DFT results

Cd2InVAs4 (space group I-4), -0.75% biaxial strain in the (001) plane; r²SCAN (remark: doubtful: the gap is so narrow that the bands may be crossed or inverted); calculated lowest direct band-gap energy E$_{dir}$ 0.498 eV
CsK2Cl3 (space group P-3m1); evGW@r2SCAN; calculated lowest direct band-gap energy E$_{dir}$ 8.965 eV
orthorhombic CS$_2$ (space group Cmce), under 4 GPa; r2SCAN+rVV10; calculated lowest direct band-gap energy E$_{dir}$ 2.347 eV
monoclinic Al$_2$SeSCl$_2$ (space group Pm), ε_[010] = -2.4%, uniaxial; LDA; calculated lowest direct band-gap energy E$_{dir}$ 3.510 eV
MgIn2S4 (space group I422), at 4 GPa; HSE; calculated lowest direct band-gap energy E$_{dir}$ 1.600 eV; median optical transition energy 5.950 eV
monoclinic KO$_3$Cl (space group P2$_1$/m); HSE; calculated lowest direct band-gap energy E$_{dir}$ 7.141 eV; vs expt.: band gap 8.0 eV (reflection and photoemission yield spectra)
MnSe (space group P-3m1), -1% biaxial strain in the (0001) plane; r²SCAN; calculated lowest direct band-gap energy E$_{dir}$ 1.912 eV; vs expt.: MnSe (F-43m): band gap 3.4 eV (film)
tetragonal Hf$_2$Ni$_2$GaBi (space group P-4m2); GW (G0W0@HSE06); calculated lowest direct band-gap energy E$_{dir}$ 0.728 eV
triclinic C$_6$Al$_2$Cl$_{10}$N$_2$S$_4$ (space group P-1), under 1 GPa; DD-r2SCANH; calculated lowest direct band-gap energy E$_{dir}$ 2.383 eV
orthorhombic GeH$_3$Cl (space group Cmc2$_1$), under 3 GPa; GLLB-SC; calculated lowest direct band-gap energy E$_{dir}$ 7.470 eV
rhombohedral Rb$_2$CaSe$_2$O$_8$ (space group R-3m); DSH; calculated lowest direct band-gap energy E$_{dir}$ 8.603 eV
trigonal La$_6$O$_6$SeS$_2$ (space group P-31m), at the lattice parameters of Yb$_6$O$_6$SeS$_2$; HSE; calculated lowest direct band-gap energy E$_{dir}$ 4.281 eV